[MACE-MPA-0+D3(BJ) (machine-learned potential)] GaAlO3 (Cm, monoclinic), +1% axial strain in the [010] direction: volume = 10.1 Å³ per atom
[PBEsol0] Ca2ZrHfO6 (I4/m, tetragonal): calculated smallest direct gap = 6.204 eV
[rVV10] Pb2SSe (Pmmn), at 1.5 GPa: density = 7.751 g/cm³, mean distance to the nearest neighbour = 2.991 Å, mean distance from the Pb site to its 3 nearest neighbours = 3.022 Å
[PBE+U] Fe2Pb2O7 (Ima2, orthorhombic): lattice constant a = 10.55 Å, lattice constant b = 7.717 Å, lattice constant c = 6.920 Å
[PBE0@PBE] In8Te3Se3S2 (Pm, monoclinic): calculated band gap = 1.57 eV
[GFN1-xTB (tight binding)] ordered Ge0.5Si2.5N4 (I-4, tetragonal), (001)-plane biaxial strain: -1.5%: mean electron effective mass = 1.12 electron masses
[SevenNet-l3i5 (machine-learned potential)] BaZrS2 (R-3m, rhombohedral), uniaxially strained by +2.25% along [1-100], zero transverse strain: energy relative to the unstrained cell = 3.942 meV/atom, uniaxial stress, positive in tension = 2.301 GPa
[optB88-vdW] NbTa2ReTe8 (P3m1, trigonal): volume = 28.5 Å³ per atom
[DFT (LDA)] CsPt2Se3 (R-3m, rhombohedral), (10-10)-plane biaxial strain: -1%: lattice constant c = 20.28 Å, density = 7.910 g/cm³, mean distance to the nearest neighbour = 2.607 Å, shortest distance from Se to its first shell of neighbours = 2.429 Å, longest distance from Se to its first shell of neighbours = 2.512 Å, strain normal to the (10-10) plane = 0.641 %
[DFT-PBE] Hf2TiVO8 (P2/m): largest spin moment on one atom = 1.003 μB
[PET-OMat-S (machine-learned potential)] zinc-blende ZnO: volume = 12.4 Å³ per atom [expt.: ZnO (P63mc): volume 11.90 Å³/atom (293 K, diffraction)]
[MACE-MPA-0 (machine-learned potential)] B20 RuGe, P = 8 GPa: volume = 14.0 Å³ per atom
[DFT-PBEsol] hexagonal zinc telluride (P63mc, hexagonal), (0001)-plane biaxial strain: -1.5%: energy relative to the unstrained cell = 4.556 meV/atom, mean in-plane stress, positive in tension = -1.683 GPa
[SevenNet-l3i5 (machine-learned potential)] CaBaZr2O6 (P4/mmm, tetragonal): volume = 14.9 Å³ per atom
[MACE-MPA-0 (machine-learned potential)] Ga2AlPAs2 (P3m1, trigonal) (remark: without LO-TO splitting): highest zone-center phonon frequency = 388 cm⁻¹
[PW91] Mg4CdHgAs4 (Pm) (remark: doubtful: it includes the strain energy of another functional's geometry): formation energy = -0.40 eV per atom